Calculated properties

TiNbSi4 (F222, No. 22) was studied in SevenNet-0 (machine-learned potential), where its heat of formation equals -0.6 eV/atom. Within MACE-MPA-0 (machine-learned potential), orthorhombic tridymite (SiO2) (C2221, No. 20) is found to have a volume of 16 Å³/atom. Experiment gives it a volume of 15.08 Å³/atom (diffraction). A neutral As vacancy (VAs) in Pb2Pd3As (R-3m, No. 166) (24-atom supercell, referenced to the pure elements) was studied in r²SCAN+rVV10, where its E_f equals 1.9 eV. Within revPBE+D3(BJ), a wurtzite MgO(11-20) slab (P63mc, No. 186) (thickness t = 5.0 Å) is found to have a VBM depth below vacuum of 5.0 eV. Experiment gives MgO (Fm-3m) an ionisation energy of 6.7 eV (MIES). a cubic ZnSe(110) slab (thickness t = 10.1 Å) was studied in DFT (PBEsol), where its conduction band minimum below the vacuum level equals 3.9 eV. When it is measured, the electron affinity is 4.12 eV ((110) face, photoemission ionisation energy minus band gap). Within DFT (PBEsol), Hf substituting for Nb in TaNb2P3 (P-6m2) (1 in 8) is found to have a density of states N(E) averaged over approximately E_F ± 0.4 eV of 0.339 states/eV per atom. Within PBE+D3(BJ), a neutral Ge vacancy in Ge3N4 (I-43d) (28-atom cell, Ge-rich) (remark: doubtful: it includes the strain energy of another functional's geometry) is found to have an E_f of 7.4 eV. a MnNiAl2(110) slab (P4/mmm, No. 123) (thickness t = 7.9 Å) was studied in DFT-LDA (remark: doubtful: it includes the strain energy of another functional's geometry), where its specific surface energy equals 2.2 J/m^2. Within mBJ, substitutional S on the N site (SN) (next to 1 Ge and 2 Sn) in ordered Sn1.5Ge1.5N4 (P-6, No. 174) (site fraction 1/16) is found to have a calculated width of the largest electronic gap close to E_F of 1.508 eV and a calculated occupied-unoccupied gap of 0.000 eV. Within DFT (PBE), an α-PbO2-type GeO2(010) slab (Pbcn, No. 60) (thickness t = 5.4 Å) is found to have a ⟨d_NN⟩ of 1.834 Å, a film thickness measured between the outermost atomic centers of 4.964 Å and a shortest interatomic distance of 1.829 Å. Within DFT-LDA, substitutional Ni on the Mn site (NiMn) in FeMn (Pm-3m, No. 221) (12.5% Ni-doped) is found to have a density of states N(E) averaged over approximately E_F ± 0.4 eV of 1.654 states/eV per atom, a spin polarisation near the Fermi level of 31.39 %, a total magnetic moment per cell of 21.73 μ_B and a maximum local spin moment of 1.607 μ_B. a KLuF4(11-20) slab (R-3m, No. 166) (thickness t = 3.9 Å) was studied in HSE06@PBE, where its calculated smallest direct gap equals 8.932 eV.